DFT results

## C20H10N4O2 (P-1, no. 2), at 2 GPa
r2SCAN+D3(BJ) results
cell length a: 3.520 Å
b-axis length: 6.398 Å
c-axis length: 14.48 Å
calculated density: 1.740 g/cc
avg. NN distance r_NN: 1.169 Å
minimum first-shell coordination distance d_min of H: 1.030 Å

## A15 Mo3Ge (Pm-3n, no. 223), at 6 GPa
DFT (r2SCAN) results
cell length a: 4.904 Å
calculated density: 10.15 g/cc
avg. NN distance r_NN: 2.524 Å
minimum first-shell coordination distance d_min of Ge: 2.741 Å
longest center-to-vertex distance in the Ge coordination polyhedron: 2.741 Å
volume change: -2.228 %
expt.: Mo3Ge (cubic, Pm-3n) at ambient pressure: density = 9.7 g/cm³; Mo3Ge (β-W type, Pm-3n) at ambient pressure: a = 4.932 Å

## Sn4HfS4Se6 (P3m1, no. 156), +1% biaxial strain in the (0001) plane
r2SCAN+D3(BJ) results
cell length a: 3.784 Å
c-axis length: 30.32 Å
calculated density: 5.544 g/cc
avg. NN distance r_NN: 2.649 Å
minimum first-shell coordination distance d_min of Se: 2.685 Å
longest center-to-vertex distance in the Se coordination polyhedron: 2.701 Å

## C4H12Cl2PtS2 (P2_1/c, no. 14)
HSE06+D3 results
cell length a: 8.372 Å
b-axis length: 5.967 Å
c-axis length: 11.30 Å
calculated density: 2.644 g/cc
avg. NN distance r_NN: 1.328 Å
∠(a, c) of the conventional cell: 119.7 deg
expt.: a = 8.486 Å (295 K, synchrotron powder diffraction, on the paper's own axes)